DFT results

calcite-type ScBO3 by MACE-MPA-0 (machine-learned potential) => volume 10.3 Å³/atom; vs observed: volume 9.93 Å³/atom (diffraction)
hexagonal Pd4GeSi (P-6m2), at 4.5 GPa by SCAN => density of states within about 0.2 eV of the Fermi level 0.451 states/eV per atom
tetragonal Y2CuS4 (I4/mmm) by r2SCAN meta-GGA (remark: doubtful) => density of states within about 0.2 eV of the Fermi level 0.156 states/eV per atom
NbWS3Se, sheet by DFT (PBE) (remark: doubtful) => work function 5.83 eV
Mo2S3Te (P-6m2) by DFT-LDA => volume 18.7 Å³/atom
monoclinic SnSi11 (Cm) by DFT-LDA (remark: doubtful: the gap is so narrow that the bands may be inverted) => hole mass (harmonic mean over directions) 0.211 m_e
monoclinic MgNiO2 (C2/m) by r2SCAN meta-GGA (remark: not the ground state) => net magnetic moment 0.00 μB/atom
orthorhombic WMo3S6Te2 (Imm2), -3% biaxial strain in the (010) plane by r2SCAN+D3(BJ) (remark: doubtful: the gap is so narrow that the bands may be inverted) => mean electron effective mass 0.48 m_e